According to r2SCAN+SOC, B4VZr [P6/mmm, hexagonal] has a volume of 9 Å^3/atom.
According to r2SCAN+D3(BJ), PdNiTe4 [P2/m] has a volume of 23 Å^3/atom.
At the r2SCAN+D3(BJ) level, MgCaO2 [R-3m] (-2.4% biaxial strain in the (0001) plane) shows a volume of 11 Å^3/atom.
According to HSE06, In3AlN3As [P3m1] has a volume of 17 Å^3/atom.
In the lab, In2O3 (R-3c) shows a volume of 12.61 Å³/atom (diffraction). According to PET-MAD-S 1.6 (machine-learned potential), In2O3 [P63/mmc] has a volume of 13 Å^3/atom.
According to HSEsol, ordered Mg0.5Hg1.5La [P4/mmm, tetragonal] has a volume of 25 Å^3/atom.
At the r2SCAN level, CoMg2Sn [P63/mmc, hexagonal] (under uniaxial strain of -1% in the [11-20] direction) shows a volume of 18 Å^3/atom.
According to LAK, HfPdAgGa [F-43m] has a volume of 18 Å^3/atom.
According to r2SCAN, In2MgSe6Zn2 [P1, triclinic] has a volume of 27 Å^3/atom.
At the PET-MAD-S 1.6 (machine-learned potential) level, Ti5W4 [P-3m1, trigonal] shows a volume of 16 Å^3/atom.
At the PET-OMat-S (machine-learned potential) level, Ge3SiTiW [Amm2, orthorhombic] shows a volume of 15 Å^3/atom.
According to PET-OMAD-S (machine-learned potential), ordered NbSe0.75S0.25 [P-6m2, hexagonal] has a volume of 17 Å^3/atom.